We ran BLYP on Zr5Pb3 [P63/mcm] and found that its a-axis length is 8.789 Å and its unit-cell edge length c is 5.969 Å. Experiment gives it a = 8.529, c = 5.864 Å (D8_8).
We ran B3LYP on orthorhombic NaSc(SeO3)2 [No. 62] and found that its a-axis length is 13.122 Å, its length of lattice vector b is 5.538 Å and its unit-cell edge length c is 8.284 Å. Experiment gives it a = 12.807, b = 5.465, c = 8.141 Å (298 K, diffraction, on the paper's own axes).